We ran r²SCAN on Ce2NiN3 in Immm and found that its density ρ is 7.99 g/cm3, its energy relative to competing phases is -81 meV/atom, its cohesive energy per atom is 5.81 eV atom⁻¹ and its density of states at the Fermi level is 0.62 per eV per atom.

When a (100) slab of Hg2ZnS3 in Cmc2_1 is calculated with r²SCAN, the valence band maximum below the vacuum level is 6.0 eV.

When a (11-1) slab of Cs3FeO3 in P2_1/c is calculated with r²SCAN, the valence band maximum below the vacuum level is 1.4 eV.

When Ti4SnO10 in P-1 (gap: HSE06, wavelength: 589, thickness: 500) is calculated with an independent-particle absorption spectrum (r2SCAN+rVV10, shifted to HSE06's gap), the theoretical absorption onset relative to the band gap is 0.54 eV, the index of refraction at 589 nm is 2.42 and the optical anisotropy Δn (589 nm) is 0.196.

We ran r²SCAN on ThHg3 in P6_3/mmc and found that its theoretical band-gap energy is 0.0 eV.

As measured, TaNiB2 (Pnma) has a volume of 9.58 Å³/atom (diffraction). We ran r2SCAN+rVV10 on TaNiB2 in Pnma and found that its V/N is 9 Å3/atom.

When a (112) slab of Y3CuGe3 in Imm2 is calculated with r²SCAN, the specific surface energy is 1.0 J m⁻².

We ran r²SCAN on Y2Zn15Al2 in R-3m and found that its heat of formation is -0.3 eV atom⁻¹.

When the (100) surface of CaSi7N10 in Pc is calculated with r²SCAN (remark: may be polar), the specific surface energy is 2.2 J m⁻².

We ran r2SCAN, Reuss's bound at 300 K on GdNiIn5 in P4/mmm and found that its r2SCAN-calculated K_Reuss at room temperature is 65.6 GPa.

We ran HSE on Y16Mo15O48Te in P-1 and found that its V/N is 12 Å3/atom.

When a magnesium atom occupying a tin lattice site in SnO in Pmn2_1 is calculated with the study of a defect (r2SCAN+rVV10, against HSE06's band edges), the ΔEf of the defect at midgap under optimal growth conditions for its formation is 1.30 eV.

We ran r²SCAN on Y2SiP in Cmcm (remark: another defect is cheaper) and found that its formation energy E_f of the most favorable swap defect between two different elements is 6.59 eV.

We ran G0W0@r2SCAN (with r2SCAN's spin-orbit coupling added) on MgBe2Te3 in Cc and found that its theoretical Eg^dir (G0W0+SOC) is 3.66 eV and its theoretical G₀W₀+SOC gap difference Eg(direct) − Eg(fundamental) is 0.56 eV.

When NbV3Te8 in P-6m2 is calculated with r2SCAN+rVV10 (remark: the magnetic order is undecided), the net spin moment is 0.3 Bohr magnetons per atom.

We ran r²SCAN on CaLu2O4 in Cmcm and found that its heat of formation is -3.6 eV atom⁻¹.

We ran r2SCAN+rVV10 on a neutral vacancy on the sulfur sublattice in BaAg2S2 in P-3m1 and found that its vacancy-induced change in total magnetic moment is 0.00 Bohr magnetons.

When a (001) slab of TiNbOs in Cmcm is calculated with r²SCAN, the specific surface energy is 2.7 J m⁻².

We ran r²SCAN on ordered Hf0.125Zr0.875N in Fm-3m and found that its density ρ is 8.04 g/cm3, its energy relative to competing phases is 25 meV/atom, its cohesive energy per atom is 7.21 eV atom⁻¹ and its density of states at the Fermi level is 0.31 per eV per atom.

When O3-type Na3BiNi2O6 is calculated with r2SCAN+U, the bulk modulus B0 is 111 GPa.

When NaNi6Ge4 in P-6m2 is calculated with r²SCAN, the r2SCAN Ead(COOH) is -2.01 eV and the ΔEad(COOH) − ΔEad(HCOO) from DFT with r²SCAN is 0.649 eV.

When Nd2ZnPtO6 in P2_1/c is calculated with HSE (remark: without spin-orbit coupling), the electron Fermi-surface complexity factor calculated with the HSE06 hybrid functional is 2, the me* (HSE06, lightest direction) is 1.05 m0, the largest principal electron effective mass (HSE06) is 1.59 m0, the min[E_CB2(k) − E_CB1(k)] for k near the CBM (HSE06) is 0.00 eV, the assured electron complexity factor (HSE06) is 2 and the assured conduction-band density of states effective mass at the HSE06 level is 1.95 m0.

We ran r²SCAN on V11Ga8AlC4 in C2 (NSP calculation) and found that its density ρ is 6.84 g/cm3, its cohesive energy per atom is 4.91 eV atom⁻¹ and its density of states at the Fermi level is 0.501 per eV per atom.

We ran derived from HSE06, and from the study of self-trapping (r2SCAN, with the carrier's self-interaction removed), with any spin-orbit correction on Ca5Ga6O14 in Cmc2_1 and found that its theoretical bandgap with any SOC correction, minus the depth of the hole polaron level is 2.39 eV.

We ran r2SCAN+rVV10 on Sc5Ge2 in C2/c and found that its modulus of rigidity (G) is 44 GPa and its Young modulus is 111 GPa.

We ran r²SCAN on alpha-PbO2-type GeO2 and found that its lightest principal electron mass is 0.24 m0, its m*e along the heaviest axis is 0.26 m0, its energy separation to the next conduction band at the CBM is 3.95 eV, its minimum CB to CB+1 separation ΔE_min around the CBM is 3.84 eV, its splitting between the spin-up and spin-down conduction band minima is 0.00 eV and its hole effective mass in the lightest direction is 0.92 m0.

We ran r2SCAN+rVV10 on Ba2ZnUO6 in Fm-3m and found that its density ρ is 7.65 g/cm3, its energy relative to competing phases is -19 meV/atom and its cohesive energy per atom is 6.00 eV atom⁻¹.

We ran r2SCAN+rVV10 on ordered Sb2Se1.5S1.5 in Pmc2_1 and found that its heat of formation is -0.3 eV atom⁻¹.

When an isolated Cu impurity in Hf6N5 in C2/m is calculated with r²SCAN, the Cu solution enthalpy is 1.96 eV, the E_sol(Cu) at the solubility limit is 2.18 eV, the misfit volume of Cu is 11.9 Å^3 and the excess of the dissolution enthalpy at saturation over its element-referenced value is 0.21 eV.

We ran r2SCAN+rVV10 on MgB7 in Imma and found that its net spin moment is 0.0 Bohr magnetons per atom.

We ran r²SCAN on a (100) slab of KPrCdTe3 in Cmcm and found that its adsorption energy of intact H2 (r²SCAN) is -0.14 eV.

When Sm3WO7 in C222_1 is calculated with r²SCAN, the heat of formation is -3.3 eV atom⁻¹.